r2SCAN+rVV10 gives LaY₂In₃Te₆ (space group C2/m) a shear modulus of 20.3 GPa, a Young's modulus of 50.5 GPa, a Poisson ratio of 0.24, a density of 5.75 g/cm³, a hydrostatic bulk modulus of 32.6 GPa and a universal anisotropy index of 1.6.
r2SCAN meta-GGA predicts that Nb5Bi (space group Cmmm) has a shear modulus of 36.5 GPa, a Young's modulus of 102 GPa, a Poisson ratio of 0.40, a density of 9.80 g/cm³, a hydrostatic bulk modulus of 165 GPa and a universal anisotropy index of 6.7.
Measurements on FeOCl (Pmmn) find a density of 3.606 g/cm³ (single crystal, X-ray density) and a bulk modulus of 45 GPa (FeOCl type, 6 K, XRD equation of state). r2SCAN+U+rVV10 predicts that FeOCl (space group Pmmn) has a shear modulus of 28.5 GPa, a Young's modulus of 70.2 GPa, a Poisson ratio of 0.23, a density of 3.62 g/cm³, a hydrostatic bulk modulus of 30.5 GPa and a universal anisotropy index of 3.8.
r2SCAN meta-GGA gives Ti₂NbZn₆ (space group P6/mmm) a shear modulus of 85.2 GPa, a Young's modulus of 208 GPa, a Poisson ratio of 0.22, a density of 7.12 g/cm³, a hydrostatic bulk modulus of 125 GPa and a universal anisotropy index of 0.04.
r2SCAN meta-GGA predicts that Ca₂CoPt₃Ge₄ (space group P4̄m2) has a shear modulus of 35.7 GPa, a Young's modulus of 96.9 GPa, a Poisson ratio of 0.36, a density of 9.24 g/cm³, a hydrostatic bulk modulus of 112 GPa and a universal anisotropy index of 0.32.
r2SCAN+rVV10 gives Rb₂(N₃)I (space group P4/mbm) a shear modulus of 11.9 GPa, a Young's modulus of 29.7 GPa, a Poisson ratio of 0.25, a density of 3.68 g/cm³, a hydrostatic bulk modulus of 19.4 GPa and a universal anisotropy index of 0.06.
r2SCAN meta-GGA predicts that Ti₃NbIn₂ (space group Cmmm) has a shear modulus of 53.8 GPa, a Young's modulus of 140 GPa, a Poisson ratio of 0.30, a density of 7.01 g/cm³, a hydrostatic bulk modulus of 117 GPa and a universal anisotropy index of 1.3.
r2SCAN+U gives MnP4O12 (space group P21) a shear modulus of 28.0 GPa, a Young's modulus of 65.6 GPa, a Poisson ratio of 0.17, a density of 2.61 g/cm³, a hydrostatic bulk modulus of 26.2 GPa and a universal anisotropy index of 1.7.
r2SCAN meta-GGA predicts that Nb2VSe4 (space group C2/m) has a shear modulus of 55.9 GPa, a Young's modulus of 138 GPa, a Poisson ratio of 0.23, a density of 6.59 g/cm³, a hydrostatic bulk modulus of 84.8 GPa and a universal anisotropy index of 0.26.
r2SCAN meta-GGA gives Y₇In (space group Fm3̄m) a shear modulus of 25.1 GPa, a Young's modulus of 63.0 GPa, a Poisson ratio of 0.25, a density of 4.86 g/cm³, a hydrostatic bulk modulus of 42.7 GPa and a universal anisotropy index of 1.2.
r2SCAN meta-GGA predicts that La₃ZnGa₂ (space group P3̄m1) has a shear modulus of 26.0 GPa, a Young's modulus of 66.9 GPa, a Poisson ratio of 0.29, a density of 6.41 g/cm³, a hydrostatic bulk modulus of 52.7 GPa and a universal anisotropy index of 0.74.
r2SCAN+rVV10 predicts that C17H15BrO (space group C2) has a shear modulus of 5.1 GPa, a Young's modulus of 13.3 GPa, a Poisson ratio of 0.31, a density of 1.58 g/cm³, a hydrostatic bulk modulus of 11.6 GPa and a universal anisotropy index of 2.0.
r2SCAN meta-GGA gives Hf₃AlO (space group Cmcm) a shear modulus of 87.7 GPa, a Young's modulus of 222 GPa, a Poisson ratio of 0.27, a density of 11.7 g/cm³, a hydrostatic bulk modulus of 159 GPa and a universal anisotropy index of 0.69.
r2SCAN meta-GGA predicts that Ba₂Fe₄CP₃ (space group Amm2) has a shear modulus of 48.9 GPa, a Young's modulus of 118 GPa, a Poisson ratio of 0.21, a density of 5.61 g/cm³, a hydrostatic bulk modulus of 67.8 GPa and a universal anisotropy index of 0.33.
r2SCAN meta-GGA predicts that Ca₂PtO₄ (space group Cmmm) has a shear modulus of 54.4 GPa, a Young's modulus of 139 GPa, a Poisson ratio of 0.28, a density of 5.58 g/cm³, a hydrostatic bulk modulus of 105 GPa and a universal anisotropy index of 0.96.
r2SCAN meta-GGA gives CoRuZnGe (space group F-43m) a shear modulus of 85.0 GPa, a Young's modulus of 221 GPa, a Poisson ratio of 0.30, a density of 9.84 g/cm³, a hydrostatic bulk modulus of 185 GPa and a universal anisotropy index of 0.06.